First-principles data

Ti2InN MAX phase, uniaxially strained by -0.75% along [11-20]; r²SCAN; lattice constant c 14.07 Å; density 6.522 g/cm³; mean distance to the nearest neighbour 2.314 Å; shortest distance from Ti to its first shell of neighbours 2.094 Å; longest distance from Ti to its first shell of neighbours 2.102 Å; mean transverse strain 0.175 % [experimental value: unstrained Ti2InN (hexagonal, P63/mmc): a = 3.07, c = 13.97 Å, density 6.54 g/cm³ (X-ray density)]
Pb2AsTaO6 [Amm2, no. 38]; PBEsol (remark: doubtful); lattice constant c 6.202 Å
calcium barium titanium oxide CaBaTi2O6 [Pmm2, no. 25]; PBEsol (remark: doubtful); lattice constant c 4.059 Å
lithium beryllium arsenide LiBeAs [P4/nmm, no. 129], uniaxially strained by +1% along [100]; LDA; lattice constant c 6.056 Å; density 3.640 g/cm³; mean distance to the nearest neighbour 2.394 Å; shortest distance from As to its first shell of neighbours 2.295 Å; longest distance from As to its first shell of neighbours 2.310 Å; mean transverse strain -0.112 % [experimental value: unstrained LiBeAs (P4/nmm): a = 3.749, c = 6.219 Å (X-ray diffraction); unstrained LiBeAs (ZrSiS type, P4/nmm): density 3.41 g/cm³ (single crystal)]
potassium sodium chromium oxide K3NaCr2O8 [P-3m1, no. 164], -2% (10-10) biaxial strain; PBEsol; lattice constant c 7.335 Å; density 2.887 g/cm³; mean distance to the nearest neighbour 1.900 Å; shortest distance from Cr to its first shell of neighbours 1.624 Å; longest distance from Cr to its first shell of neighbours 1.655 Å; strain normal to the (10-10) plane 1.457 % [experimental value: unstrained K3NaCr2O8 (P-3m1): a = 5.858, c = 7.523 Å; unstrained K3NaCr2O8 (hexagonal, P-3m1): density 2.767 g/cm³]
indium gallium arsenide InGa6As7 [R3m, no. 160], +0.8% (11-20) biaxial strain; PBEsol; lattice constant c 70.05 Å; density 5.287 g/cm³; mean distance to the nearest neighbour 2.473 Å; shortest distance from As to its first shell of neighbours 2.454 Å; longest distance from As to its first shell of neighbours 2.642 Å; strain normal to the (11-20) plane -0.451 %
copper indium gallium oxide Cu2InGaO4 [P-3m1, no. 164], +1.6% (10-10) biaxial strain; PBE; lattice constant c 11.83 Å; density 5.995 g/cm³; mean distance to the nearest neighbour 1.937 Å; shortest distance from O to its first shell of neighbours 1.879 Å; longest distance from O to its first shell of neighbours 2.106 Å; strain normal to the (10-10) plane -1.554 %
CuAu-type CuInS2, uniaxially strained by +1% along [100]; PBEsol; lattice constant c 5.413 Å; density 4.826 g/cm³; mean distance to the nearest neighbour 2.338 Å; shortest distance from Cu to its first shell of neighbours 2.288 Å; longest distance from Cu to its first shell of neighbours 2.292 Å; mean transverse strain -0.329 % [experimental value: unstrained CuInS2 (chalcopyrite, I-42d): density 4.71 g/cm³; unstrained CuInS2 (P-4m2): a = 3.932, c = 5.498 Å (single crystal, single-crystal X-ray diffraction)]
HfGeTi2O8 [Pmm2, no. 25], -3% (001) biaxial strain; r2SCAN+rVV10 (remark: doubtful); lattice constant c 12.13 Å
calcium tantalum oxide CaTa2O6 [P42/mnm, no. 136], +2.4% (100) biaxial strain; PBE; lattice constant c 9.863 Å; density 6.962 g/cm³; mean distance to the nearest neighbour 2.048 Å; shortest distance from Ta to its first shell of neighbours 2.013 Å; longest distance from Ta to its first shell of neighbours 2.042 Å; strain normal to the (100) plane -2.567 %
Ga3Al2N5 [I-4m2], -1% uniaxial strain along [100]; PBE; lattice constant c 22.55 Å; density 4.912 g/cm³; mean distance to the nearest neighbour 1.934 Å; shortest distance from Al to its first shell of neighbours 1.906 Å; longest distance from Al to its first shell of neighbours 1.918 Å; mean transverse strain 0.238 %
tetragonal BaTiO3 [P4mm, no. 99], uniaxially strained by -0.5% along [100]; r²SCAN; lattice constant c 4.095 Å; density 5.989 g/cm³; mean distance to the nearest neighbour 2.093 Å; shortest distance from Ti to its first shell of neighbours 1.843 Å; longest distance from Ti to its first shell of neighbours 1.998 Å; mean transverse strain 0.179 % [experimental value: unstrained BaTiO3 (perovskite, P4mm): density 6.02 g/cm³; unstrained BaTiO3 (tetragonal perovskite, P4mm): a = 3.99, c = 4.04 Å]
cobalt nickel silicide CoNiSi4 [R-3m, no. 166], -0.5% (10-10) biaxial strain; PBEsol; lattice constant c 18.39 Å; density 5.061 g/cm³; mean distance to the nearest neighbour 2.285 Å; shortest distance from Co to its first shell of neighbours 2.269 Å; longest distance from Co to its first shell of neighbours 2.299 Å; strain normal to the (10-10) plane 0.424 %
manganese germanide Mn3Ge [P63/mmc, no. 194], +3.6% (10-10) biaxial strain; PBE; lattice constant c 4.329 Å; density 7.832 g/cm³; mean distance to the nearest neighbour 2.464 Å; shortest distance from Ge to its first shell of neighbours 2.522 Å; longest distance from Ge to its first shell of neighbours 2.743 Å; strain normal to the (10-10) plane -2.963 % [experimental value: unstrained Mn3Ge (hexagonal DO19, P63/mmc): a = 5.36, c = 4.32 Å]
PtSeTe [P3m1, no. 156], -1.2% (10-10) biaxial strain; rev-vdW-DF2; lattice constant c 4.984 Å; density 9.986 g/cm³; mean distance to the nearest neighbour 2.616 Å; shortest distance from Se to its first shell of neighbours 2.594 Å; longest distance from Se to its first shell of neighbours 2.609 Å; strain normal to the (10-10) plane 0.891 %
CeCu2SiGe [I4mm], -0.8% biaxial strain in the (100) plane; PBEsol; lattice constant c 9.760 Å; density 7.585 g/cm³; mean distance to the nearest neighbour 2.506 Å; shortest distance from Cu to its first shell of neighbours 2.340 Å; longest distance from Cu to its first shell of neighbours 2.426 Å; strain normal to the (100) plane 0.516 %
W3MoO12 [P4], -1% biaxial strain in the (001) plane; PBE (remark: doubtful); lattice constant c 8.164 Å; shortest distance from W to its first shell of neighbours 1.735 Å
scandium indium gallium oxide ScInGa2O6 [P-3m1, no. 164], -2% (10-10) biaxial strain; PBEsol; lattice constant c 11.64 Å; density 5.933 g/cm³; mean distance to the nearest neighbour 1.961 Å; shortest distance from In to its first shell of neighbours 2.166 Å; longest distance from In to its first shell of neighbours 2.196 Å; strain normal to the (10-10) plane 2.069 %
Co3Ir [P4/mmm]; PBEsol (remark: doubtful); lattice constant c 6.856 Å
barium iridium oxide Ba2IrO4 [I4/mmm, no. 139], uniaxially strained by +3% along [100]; LDA; lattice constant c 13.01 Å; density 8.566 g/cm³; mean distance to the nearest neighbour 2.163 Å; shortest distance from Ir to its first shell of neighbours 1.946 Å; longest distance from Ir to its first shell of neighbours 2.032 Å; mean transverse strain -0.876 % [experimental value: unstrained Ba2IrO4 (K2NiF4-type layered perovskite, tetragonal, I4/mmm): a = 4.03, c = 13.333 Å]
wurtzite GaP [P63mc], +1% biaxial strain in the (10-10) plane; PBEsol; lattice constant c 6.378 Å; density 4.107 g/cm³; mean distance to the nearest neighbour 2.354 Å; shortest distance from Ga to its first shell of neighbours 2.354 Å; longest distance from Ga to its first shell of neighbours 2.379 Å; strain normal to the (10-10) plane -0.535 % [experimental value: GaP (P63mc): a = 3.842, c = 6.335 Å (nanostructure, synchrotron X-ray diffraction); unstrained GaP (zincblende, F-43m): density 4.13 g/cm³ (300 K)]
LiAsCr4O8 [I-4m2, no. 119], -0.5% (001) biaxial strain; PBEsol; lattice constant c 8.224 Å; density 4.784 g/cm³; mean distance to the nearest neighbour 1.975 Å; shortest distance from Li to its first shell of neighbours 1.977 Å; longest distance from Li to its first shell of neighbours 1.977 Å; strain normal to the (001) plane 0.672 %
layered hexagonal AlN, +1.5% (10-10) biaxial strain; PBE; lattice constant c 4.250 Å; density 3.362 g/cm³; mean distance to the nearest neighbour 1.911 Å; shortest distance from N to its first shell of neighbours 1.911 Å; longest distance from N to its first shell of neighbours 2.125 Å; strain normal to the (10-10) plane -1.329 % [experimental value: unstrained AlN (wurtzite, P63mc): density 3.25 g/cm³ (300 K)]
Ga2NP [P-6m2, no. 187]; PBE+D3(BJ) (remark: doubtful); lattice constant c 5.688 Å
NiCuAl [P3m1], +1.2% biaxial strain in the (10-10) plane; PBEsol; lattice constant c 6.031 Å; density 6.764 g/cm³; mean distance to the nearest neighbour 2.471 Å; shortest distance from Cu to its first shell of neighbours 2.528 Å; longest distance from Cu to its first shell of neighbours 2.680 Å; strain normal to the (10-10) plane -1.152 %
tantalum niobium molybdenum phosphide TaNbMoP3 [R3, no. 146], +0.8% (10-10) biaxial strain; PBEsol; lattice constant c 9.874 Å; density 8.434 g/cm³; mean distance to the nearest neighbour 2.494 Å; shortest distance from Ta to its first shell of neighbours 2.499 Å; longest distance from Ta to its first shell of neighbours 2.513 Å; strain normal to the (10-10) plane -0.692 %
BSb [P-6m2, no. 187]; rev-vdW-DF2 (remark: doubtful); lattice constant c 7.666 Å
stannite Cu2ZnSnSe4, uniaxially strained by -1.6% along [100]; r²SCAN; lattice constant c 11.49 Å; density 5.652 g/cm³; mean distance to the nearest neighbour 2.435 Å; shortest distance from Se to its first shell of neighbours 2.405 Å; longest distance from Se to its first shell of neighbours 2.583 Å; mean transverse strain 0.625 % [experimental value: unstrained Cu2ZnSnSe4 (stannite, I-42m): a = 5.688, c = 11.341 Å (300 K), density 5.67 g/cm³ (298 K)]
ordered Hg0.5Zn0.5Se [P3m1, no. 156], +1.6% (10-10) biaxial strain; r²SCAN; lattice constant c 7.041 Å; density 6.656 g/cm³; mean distance to the nearest neighbour 2.524 Å; shortest distance from Se to its first shell of neighbours 2.465 Å; longest distance from Se to its first shell of neighbours 2.664 Å; strain normal to the (10-10) plane -1.589 %
Sr2TiTaO6 [P4/mmm], +3% uniaxial strain along [100]; PBE; lattice constant c 7.984 Å; density 6.311 g/cm³; mean distance to the nearest neighbour 2.151 Å; shortest distance from Sr to its first shell of neighbours 2.712 Å; longest distance from Sr to its first shell of neighbours 2.984 Å; mean transverse strain -0.594 %
AuAlNCl [R3m, no. 160]; PBE+D3(BJ) (remark: doubtful); lattice constant c 18.51 Å; mean distance from the Au site to its 3 nearest neighbours 2.194 Å
Ni-Ag-Cu-Sn compound Ni4AgCuSn2 [P4/mmm, no. 123], uniaxially strained by -1% along [100]; PBEsol; lattice constant c 6.402 Å; density 9.924 g/cm³; mean distance to the nearest neighbour 2.573 Å; shortest distance from Ag to its first shell of neighbours 2.653 Å; longest distance from Ag to its first shell of neighbours 3.201 Å; mean transverse strain 0.462 %